DFT results

Sr4ZnCdPb4O2S12 [P-4]; MACE-MPA-0 (machine-learned potential); volume per atom: 27 Å^3/atom
Ta4C3P [R-3m]; optPBE-vdW; volume per atom: 13 Å^3/atom
intermetallic PuPt2 [Fd-3m]; rMS-RPBEl; volume per atom: 18 Å^3/atom [observed: volume 18.53 Å³/atom (diffraction)]
tantalum selenide (Ta2Se3) [P21/m], biaxial ε∥ = -1.5%, (100) plane; DFT-PBEsol; volume per atom: 19 Å^3/atom
HfZr3Se6Te2 [P3m1]; rev-vdW-DF2; volume per atom: 26 Å^3/atom
intermetallic Pt7Pd [Fm-3m]; EAM (force field); volume per atom: 15 Å^3/atom
intermetallic TaNb6 [I4/mmm]; MACE-MPA-0 (machine-learned potential); volume per atom: 18 Å^3/atom
intermetallic Ti6CoPt [I4/mmm], biaxial ε∥ = +1%, (001) plane; DFT-r2SCAN; volume per atom: 16 Å^3/atom
C16H24Cl2N2O4 [P-1], biaxial ε∥ = -2%, (001) plane; r²SCAN+D3(BJ); volume per atom: 8 Å^3/atom [observed: unstrained C16H24Cl2N2O4 (P-1): volume 8.71 Å³/atom (100 K, diffraction)]
Sc3Ti3FeBiSb [P-62m]; SevenNet-0 (machine-learned potential); volume per atom: 20 Å^3/atom
PtCuAl [Imma]; DFT-PBEsol; volume per atom: 13 Å^3/atom
C13H10N4O5 [C2]; rVV10; volume per atom: 10 Å^3/atom [observed: volume 9.89 Å³/atom (120 K, diffraction)]
barium strontium niobium oxide (Ba2SrNb3O9) [Cmmm]; SevenNet-l3i5 (machine-learned potential); volume per atom: 14 Å^3/atom
titanium niobium nitride (TiNbN2) [P4/mmm], biaxial ε∥ = +1.6%, (001) plane; DFT (LDA); volume per atom: 10 Å^3/atom
Al5PAs3Sb [C222], C2-type order, 40% pairs of dissimilar atoms; MACE-MPA-0 (machine-learned potential); volume per atom: 24 Å^3/atom
Ag5PO4F2 [Amm2]; SevenNet-l3i5+D3(BJ) (machine-learned potential); volume per atom: 14 Å^3/atom